Computed values

1. KTaO3 (space group Pm-3m): PBE (remark: without LO-TO splitting) highest phonon wavenumber at q = 0 (without LO–TO splitting) 510 cm⁻¹; vs experiment: highest zone-centre phonon 543 cm⁻¹ (powder, 300 K, infrared reflectivity)
2. ScLaBiFeO6 (space group R3): SevenNet-l3i5+D3(BJ) (machine-learned potential) (remark: without LO-TO splitting) highest phonon wavenumber at q = 0 (without LO–TO splitting) 603 cm⁻¹
3. ordered MgS0.25Se0.75 (space group P-6m2): PBEsol (remark: without LO-TO splitting) highest phonon wavenumber at q = 0 (without LO–TO splitting) 287 cm⁻¹
4. C, nanosheet, +1% in-plane uniaxial strain perpendicular to the shortest lattice vector: GFN1-xTB (tight binding) (remark: without LO-TO splitting) highest phonon wavenumber at q = 0 (without LO–TO splitting) 1485 cm⁻¹
5. trigonal Se (space group P3_221), uniaxial strain ∥ [11-20]: +3%: PBE+D3(BJ) (remark: without LO-TO splitting) highest phonon wavenumber at q = 0 (without LO–TO splitting) 206 cm⁻¹; vs experiment: unstrained Se (trigonal, P3121): highest zone-centre phonon 237 cm⁻¹ (A1 mode, Raman scattering)
6. ZrC (space group P6_3/mmc), pressure: 5 GPa: PET-OMat-S (machine-learned potential) (remark: without LO-TO splitting) highest phonon wavenumber at q = 0 (without LO–TO splitting) 612 cm⁻¹
7. K3Cl2Br (space group P-3m1), -1% biaxial strain in the (0001) plane: CHGNet 0.3.0 (machine-learned potential) (remark: without LO-TO splitting) highest phonon wavenumber at q = 0 (without LO–TO splitting) 112 cm⁻¹
8. ordered Nb0.5Ta0.5 (space group P4/mmm): MACE-MPA-0 (machine-learned potential) (remark: without LO-TO splitting) highest phonon wavenumber at q = 0 (without LO–TO splitting) 147 cm⁻¹
9. antifluorite Mg2Sn (space group Fm-3m): TPSS (remark: without LO-TO splitting) highest phonon wavenumber at q = 0 (without LO–TO splitting) 216 cm⁻¹; vs experiment: highest zone-centre phonon 221 cm⁻¹ (antifluorite, ceramic, 300 K, Raman spectroscopy)
10. NaLuS2 (space group R-3m): optB88-vdW (remark: without LO-TO splitting) highest phonon wavenumber at q = 0 (without LO–TO splitting) 284 cm⁻¹
11. MgZnO2 (space group C2/m), +3% uniaxial strain along [010]: r2SCAN (remark: without LO-TO splitting) highest phonon wavenumber at q = 0 (without LO–TO splitting) 584 cm⁻¹
12. BN (space group Fmm2), (010) plane strained biaxially by +2.4%: rev-vdW-DF2 (remark: without LO-TO splitting) highest phonon wavenumber at q = 0 (without LO–TO splitting) 1214 cm⁻¹; vs experiment: unstrained BN (hexagonal, AA' stacking, P63/mmc): highest zone-centre phonon 1366 cm⁻¹ (Raman spectroscopy)